DFT results

monoclinic Al1 B6 Be12 (space group C2/m) by r²SCAN => mean atomic volume 8.1 Å³/atom
monoclinic Bi1 In7 Sb2 Te6 (space group C2) by HSE06 => computed E_g^dir 0.82 eV, mass per unit volume 5.76 g/cm³, E_compound − E_competing phases 39 meV atom⁻¹
cubic Ba1 Mg1 Mo1 O6 Sr1 (space group F-43m) by PBEsol => magnetic moment 0.00 μB/atom
orthorhombic C3 Hf4 (space group Cmmm) by r²SCAN => mean atomic volume 14.2 Å³/atom
trigonal Al2 In1 Sb3 (space group P3m1) by r²SCAN+rVV10 => K_0 53 GPa
ZnBe4Te5 (space group R3m), temperature: 300 by r²SCAN => phonon thermal conductivity κ_ph in the direction where it is highest, from the Boltzmann equation with r2SCAN at 300 K 31.54 W/m·K, Tr(κ_L)/3 of the isotopically pure material at 300 K (BTE, r2SCAN functional) 32.16 W/m·K, 4ph scattering rate Γ_4ph normalised by the total rate for heat-carrying modes at 300 K (BTE with r2SCAN force constants) 8.6 %, phonon MFP at 50% of cumulative κ_L at 300 K from the Boltzmann transport equation with r2SCAN 105.5 nm, lattice thermal conductivity along the a axis at 300 K from the Boltzmann transport equation with r2SCAN 31.54 W/m·K, b-axis lattice thermal conductivity at 300 K from the Boltzmann transport equation with r2SCAN 31.54 W/m·K
TmTh2Pt2AgSn3 (space group Amm2) by r²SCAN+rVV10 (remark: 4f moments left out) => magnetic moment 0.00 μB/atom
rhombohedral In2 S3 (space group R-3m) by r²SCAN+rVV10 => computed energy gap 0.96 eV [experiment: In2 S3 (I41/amd): band gap 2.12 eV (powder, optical characterisation)]
L12 Fe3Ga (space group Pm-3m) by r²SCAN => mean atomic volume 12.1 Å³/atom [experiment: volume 12.45 Å³/atom (diffraction)]
hexagonal In1 Re5 Y3 (space group P63/mmc) by r²SCAN => mean atomic volume 19.3 Å³/atom
AlTa7N8 (space group Fm-3m) by r²SCAN => mass per unit volume 14.07 g/cm³, E_compound − E_competing phases 373 meV atom⁻¹, cohesive energy 7.12 eV per atom, D(E_F) 0.42 per eV per atom
orthorhombic Ag1 Au2 K2 (space group Imm2) by r²SCAN+rVV10 => mass per unit volume 7.21 g/cm³, E_compound − E_competing phases 13 meV atom⁻¹, cohesive energy 2.73 eV per atom, D(E_F) 0.22 per eV per atom
rhombohedral Ca3 Ge2 Li2 Se2 Te4 (space group R-3m) by r²SCAN+rVV10 => magnetic moment 0.00 μB/atom
rhombohedral Co3 Te8 (space group R-3) by r²SCAN+rVV10 => magnetic moment 0.08 μB/atom
tetragonal Ge1 O2 (space group I4/m) by HSE06 => heat of formation -1.66 eV per atom [experiment: Ge1 O2 (phase not stated): formation enthalpy -580 kJ/mol (298 K)]
trigonal Po2 Te1 (space group P-3m1) by rev-vdW-DF2 => mean atomic volume 35.5 Å³/atom
cubic Ge1 Nb6 Pt1 (space group Pm-3) by r²SCAN => K_0 198 GPa
hexagonal Mo1 N3 Ta2 (space group P-62m) by r²SCAN => K_0 357 GPa
triclinic Cu1 F4 N1 O1 (space group P-1) by r²SCAN+rVV10 => heat of formation -1.18 eV per atom
orthorhombic O6 Ti1 V2 (space group Amm2) by r²SCAN+U, with HSE06's ε∞ => static dielectric constant 135.7
tetragonal Ag1 Ba1 Cu1 Si1 Te4 (space group I-4) by HSE06+D3 => computed E_g^dir 0.82 eV, mass per unit volume 6.10 g/cm³, E_compound − E_competing phases 40 meV atom⁻¹
tetragonal F6 Hg1 Rb1 Zn1 (space group P42/mmc) by G0W0 from r²SCAN => band narrowing at E_F from r2SCAN to G0W0 -4 %, occupied quasiparticle bandwidth from one-shot GW on r2SCAN 6.45 eV, G0W0 quasiparticle weight at the Fermi level (r2SCAN starting point) 0.50
hexagonal C3 Mo2 Si1 Zr2 (space group P63/mmc) by PBEsol => heat of formation -0.59 eV per atom
KGaTe2 (space group I4/mcm) by a fit to the RPA's screening (on r²SCAN's bands) => reciprocal screening length 1.15 Å⁻¹